Simulation summary

When open-framework Si (Si24) [Cmcm] is calculated with N12, the mean atomic volume is 20.6 Å^3/atom. In experiments on Si (Fd-3m), the volume is 20.02 Å³/atom (300 K, diffraction).
When HfTiRh6In4 [Amm2, #38] (+2% (001) biaxial strain) is calculated with PET-MAD-S 1.6 (machine-learned potential) (remark: doubtful: it relaxed to a cell whose proportions differ from the given one's by over 8%), the mean atomic volume is 16.7 Å^3/atom.
When Ir3Co [C2/m, #12] (parallel spins) is calculated with LDA (remark: doubtful), the net spin moment is 0.21 μ_B/atom.
When HfMnIrGe [F-43m] is calculated with MS2, the mean atomic volume is 14.5 Å^3/atom.
When Al2Se3 [Pna21] is calculated with r²SCAN, the a-axis lattice constant is 6.564 Å, the b-axis lattice constant is 11.02 Å, the cell length c is 12.19 Å, the calculated density is 4.385 g cm⁻³, the average distance from each atom to its closest neighbor is 2.411 Å and the distance from selenium to the closest atom in its first coordination shell is 2.357 Å. As measured, Al2Se3 (α) has a density of 3.91 g/cm³.
When WCu5 [Amm2, #38] is calculated with PBEsol, the density of states within about 0.2 eV of the Fermi energy is 0.533 states/eV per atom.
We ran r²SCAN on Hg2Cd3Te5 [R3m] and found that its theoretical direct band gap is 0.279 eV.
We ran HISS on C20H16 [P-1, #2] (at a pressure of 3 GPa) and found that its theoretical band gap is 3.89 eV.
We ran HSE06+D3(BJ) on SbTeSe4 [C2, #5] (remark: doubtful: it includes the strain energy of another functional's geometry) and found that its total energy with respect to the P2/m-ordered phase is 0.057 meV/atom.
When KTlAu2I4 [I222, #23] (-3.6% (010) biaxial strain) is calculated with PBEsol, the strain energy Es is 6.213 meV/atom and the mean in-plane normal stress in the tension-positive convention is -0.757 GPa.
We ran LAK on NaBiTi2O6 [C2/c] and found that its average electron effective mass is 2.77 m0.
We ran PBEsol on KO3I [P21/m, #11] and found that its calculated density is 3.760 g cm⁻³, its average distance from each atom to its closest neighbor is 2.021 Å, its a-axis lattice constant is 4.317 Å, its b-axis lattice constant is 6.371 Å, its cell length c is 7.183 Å and its interaxial angle β in the conventional cell is 106.9 °. In experiments on it, the density is 3.89 g/cm³ (monoclinic).
We ran WC on Ag2SnBiTe4 [Cmmm, #65] (remark: doubtful: it includes the strain energy of another functional's geometry) and found that its total energy with respect to the P2/m-ordered phase is 84.45 meV/atom.
We ran HSE06 on La3SnN2 [I4/mmm, #139] (at a pressure of 2 GPa) and found that its density of states within about 0.2 eV of the Fermi energy is 0.338 states/eV per atom.
When Cu2CrSe4 [Ama2] is calculated with rev-vdW-DF2, the formation energy is -0.11 eV/atom.
When orthorhombic perovskite CaVO3 is calculated with r²SCAN, the density of states within about 0.4 eV of the Fermi energy is 0.399 states/eV per atom.
When Fr2PdF6 [Fm-3m, #225] is calculated with mBJ (remark: doubtful), the directionally averaged hole effective mass (harmonic mean) is 7.779 m0.
We ran r²SCAN on Rb2NiF5 [P4/mmm, #123] (alternating spin-up and spin-down (001) planes) and found that its net spin moment is 0.00 μ_B/atom.
When CrAl [Fd-3m] (+3% biaxial strain in the (110) plane, other dimensions held) is calculated with r²SCAN, the theoretical direct band gap is 1.039 eV.
We ran HSE06+D3 on LaSnTe3 [P-31m, #162] and found that its mean atomic volume is 39.2 Å^3/atom.
When UPdSb2 [P4/nmm] (+1% biaxial strain in the (001) plane) is calculated with PBEsol, the ε⊥ (normal to the (001) plane) is -1.073 %.
When magnesium thiogallate [R3m, #160] is calculated with SevenNet-0 (machine-learned potential), the single-crystal elastic constant C44 is 18.38 GPa, the ν_VRH is 0.381, the longitudinal sound speed in the polycrystalline material is 5.218 km/s, the shear sound speed (polycrystalline) is 2.287 km/s and the Debye temperature from elastic constants is 284.1 K.
When CuZn2AlTe4 [Aem2, #39] is calculated with HSE06, the calculated density is 5.356 g cm⁻³, the average distance from each atom to its closest neighbor is 2.603 Å, the a-axis lattice constant is 8.621 Å, the b-axis lattice constant is 8.611 Å and the cell length c is 12.22 Å.
When NiIr5 [Cmmm] (+1% biaxial strain in the (001) plane) is calculated with PET-OMAD-S (machine-learned potential), the strain energy Es is 4.767 meV/atom and the mean in-plane normal stress in the tension-positive convention is 5.569 GPa.